First-principles data

ScAlGe [P4/nmm]; r2SCAN; unit cell dimension a: 3.876 angstrom; cell parameter along the c axis: 7.161 angstrom
Mo3Ta5 [Pmm2]; r2SCAN; unit cell dimension a: 3.215 angstrom; unit-cell edge length b: 6.452 angstrom; cell parameter along the c axis: 6.561 angstrom
MnGaGe [P4/nmm], Pt substituting for Ga, 1 in 8; PBEsol; unit cell dimension a: 3.850 angstrom; cell parameter along the c axis: 5.850 angstrom; ⟨dNN⟩ (dopant site, 9-fold coordination): 2.625 angstrom; relative change in volume per atom: 0.295 %
Ba3NiO9Ru2 [P-3m1], Mn_Ru, 1 out of 4; PBEsol (remark: not the ground state); unit cell dimension a: 5.589 angstrom; cell parameter along the c axis: 6.861 angstrom; ⟨dNN⟩ (dopant site, 6-fold coordination): 1.939 angstrom; relative change in volume per atom: -1.559 %
Cd6SSe4Te [Cm]; r2SCAN; unit cell dimension a: 16.11 angstrom; unit-cell edge length b: 4.361 angstrom; cell parameter along the c axis: 10.36 angstrom
Fe6GaSi [P4/mmm], Os substituting for Fe (site 2 of 3), 4.17% Os; PBEsol; unit cell dimension a: 3.959 angstrom; cell parameter along the c axis: 5.653 angstrom; ⟨dNN⟩ (dopant site, 8-fold coordination): 2.487 angstrom; relative change in volume per atom: 1.016 %
SnPS3 [P21/c]; r2SCAN; unit cell dimension a: 6.572 angstrom; unit-cell edge length b: 7.651 angstrom; cell parameter along the c axis: 11.51 angstrom
Nb3S4 [P63/m]; r2SCAN; unit cell dimension a: 9.639 angstrom; cell parameter along the c axis: 3.390 angstrom [lab value: a = 9.581, c = 3.375 Å (hexagonal)]
MgLa2IrO6 [P21/c]; r2SCAN; unit cell dimension a: 5.547 angstrom; unit-cell edge length b: 5.604 angstrom; cell parameter along the c axis: 9.704 angstrom; crystal density: 7.886 g/cm³; ⟨dNN⟩: 2.094 angstrom; lattice angle β of the conventional cell: 124.5 deg [lab value: a = 5.588, b = 5.628 Å (powder XRD, on the paper's own axes)]
Rb2RhCo2S4 [Fmmm], Pd substituting for Co, 1 in 8; HSE06; unit cell dimension a: 5.874 angstrom; unit-cell edge length b: 10.16 angstrom; cell parameter along the c axis: 14.28 angstrom; ⟨dNN⟩ (dopant site, 4-fold coordination): 2.344 angstrom; relative change in volume per atom: 1.078 %
AlAu [Pnma]; r2SCAN (remark: doubtful: the cell's symmetry or starting geometry may have kept it from a lower structure); unit cell dimension a: 6.176 angstrom; unit-cell edge length b: 3.547 angstrom; cell parameter along the c axis: 6.298 angstrom
CsH3Mg [R-3m], Ca_Mg (site 1 of 2), with 16.7% calcium; HSE06; unit cell dimension a: 6.246 angstrom; cell parameter along the c axis: 23.18 angstrom; ⟨dNN⟩ (dopant site, 6-fold coordination): 2.234 angstrom; relative change in volume per atom: 4.797 %
Al5InN5P [P3m1]; r2SCAN; unit cell dimension a: 3.276 angstrom; cell parameter along the c axis: 16.31 angstrom
Hf2TiN3 [P21/m], O substituting for N (next to 5 Hf and 1 Ti), 1 in 12; r2SCAN; unit cell dimension a: 5.454 angstrom; unit-cell edge length b: 3.150 angstrom; cell parameter along the c axis: 7.681 angstrom; ⟨dNN⟩ (dopant site, 6-fold coordination): 2.310 angstrom; relative change in volume per atom: 0.155 %
H6IrK2Rb [Fm-3m], Cs_Rb, 1 out of 4; r2SCAN; unit cell dimension a: 8.560 angstrom; ⟨dNN⟩ (dopant site, 6-fold coordination): 2.622 angstrom; relative change in volume per atom: 2.167 %
indium monosulfide (InS) [Pnnm], Ni_S, 1 out of 16; HSE06; unit cell dimension a: 5.015 angstrom; unit-cell edge length b: 10.40 angstrom; cell parameter along the c axis: 3.925 angstrom; ⟨dNN⟩ (dopant site, 3-fold coordination): 2.430 angstrom; relative change in volume per atom: 0.211 %
Cl2Cu2O [Fddd], S_O, 1 out of 6; r2SCAN; unit cell dimension a: 7.590 angstrom; unit-cell edge length b: 9.818 angstrom; cell parameter along the c axis: 10.06 angstrom; ⟨dNN⟩ (dopant site, 4-fold coordination): 2.202 angstrom; relative change in volume per atom: 5.446 %
Au12Ge [Im-3]; r2SCAN; unit cell dimension a: 7.748 angstrom; crystal density: 17.39 g/cm³; ⟨dNN⟩: 2.816 angstrom; closest atom–atom distance: 2.816 angstrom
Al2MgPt9 [P4/mmm]; r2SCAN; unit cell dimension a: 3.904 angstrom; cell parameter along the c axis: 11.70 angstrom
BaGaGe [P6_3/mmc]; r2SCAN; unit cell dimension a: 4.331 angstrom; cell parameter along the c axis: 20.60 angstrom
S3Sc4Se [Cmmm], Br_S (site 1 of 2), 1 out of 12; r2SCAN; unit cell dimension a: 7.472 angstrom; unit-cell edge length b: 10.60 angstrom; cell parameter along the c axis: 3.759 angstrom; ⟨dNN⟩ (dopant site, 6-fold coordination): 2.725 angstrom; relative change in volume per atom: 1.259 %
Ga5Mn6 [P6_3/mmc], Ge_Ga (next to 9 Mn), 1 out of 20; PBEsol; unit cell dimension a: 8.057 angstrom; cell parameter along the c axis: 4.997 angstrom; ⟨dNN⟩ (dopant site, 9-fold coordination): 2.563 angstrom; relative change in volume per atom: 0.044 %
AgRhTe4 [P2/m]; r2SCAN; unit cell dimension a: 5.301 angstrom; unit-cell edge length b: 4.084 angstrom; cell parameter along the c axis: 7.518 angstrom
AlCuNi2 [I4/mmm]; r2SCAN; unit cell dimension a: 3.743 angstrom; cell parameter along the c axis: 6.425 angstrom